Simulation summary

With DFT-PBEsol, we obtain for tetragonal PtS (platinum(II) sulfide) (P4<sub>2</sub>/mmc, no. 131) (+1.5% (100) biaxial strain) a strain energy per atom of 7.543 meV/atom and a mean in-plane stress (negative in compression) of 4.366 GPa.

With DFT-PBEsol, we obtain for PdPb2 (I4/mcm) (at 0.5 GPa) an atomic volume of 22.8 Å^3/atom. When PdPb2 (I4/mcm) at ambient pressure is measured, the volume is 22.95 Å³/atom (diffraction).

With DFT (LDA), we obtain for trigonal Al3 As1 P1 Sb1 (P3m1, no. 156) an atomic volume of 23.4 Å^3/atom.

With DFT-PBEsol, we obtain for rocksalt magnesium selenide (+1.2% (111) biaxial strain) a strain energy per atom of 2.358 meV/atom and a mean in-plane stress (negative in compression) of 1.580 GPa.

Calculations on rhombohedral C5 Pb1 Si4 (R3m, no. 160) (uniaxial strain ∥ [0001]: -0.5%) with PET-OMat-S (machine-learned potential) yield an atomic volume of 11.9 Å^3/atom.

Calculations on cubic Eu2 Ir1 O6 Sr1 (Fm-3m, no. 225) with DFT-PBEsol yield a calculated energy gap of 0.00 eV.

With PET-OMat-S (machine-learned potential), we obtain for InScAl2N4 (P3m1) (at 9 GPa) an atomic volume of 12.3 Å^3/atom.

Calculations on FeNi3B2 (Fmm2) (+1.5% biaxial strain in the (100) plane, other dimensions held) with DFT-PBE yield a total magnetic moment per atom of 0.38 μB per atom.

Calculations on B2 ZrRu ((001) in-plane biaxial strain of +2.4%, no out-of-plane cell relaxation) with DFT-PBEsol yield a calculated energy gap of 0.00 eV.

With PBE+D3, we obtain for CaGa2P2 (P63/mmc) (+2.4% biaxial strain in the (0001) plane) a strain energy per atom of 11.39 meV/atom and a mean in-plane stress (negative in compression) of 3.405 GPa.

Calculations on rutile vanadium dioxide with DFT-PBE yield a density of electronic states g(E) within roughly 0.2 eV on either side of the Fermi level of 0.467 states/eV per atom, a spin polarization near the Fermi level of 96.80 % and a largest local spin magnetic moment μ<sub>spin</sub> of 1.019 Bohr magnetons.

With DFT-PBEsol, we obtain for CdPbZr2S6 (Pmm2) a density of 4.503 g cm⁻³, a mean nearest-neighbour (NN) spacing of 2.495 angstrom, a unit cell dimension a of 4.978 angstrom, a unit-cell edge length b of 10.01 angstrom, a c-axis lattice parameter of 5.139 angstrom and an average distance from the Cd site to its 4 nearest neighbors of 2.586 angstrom.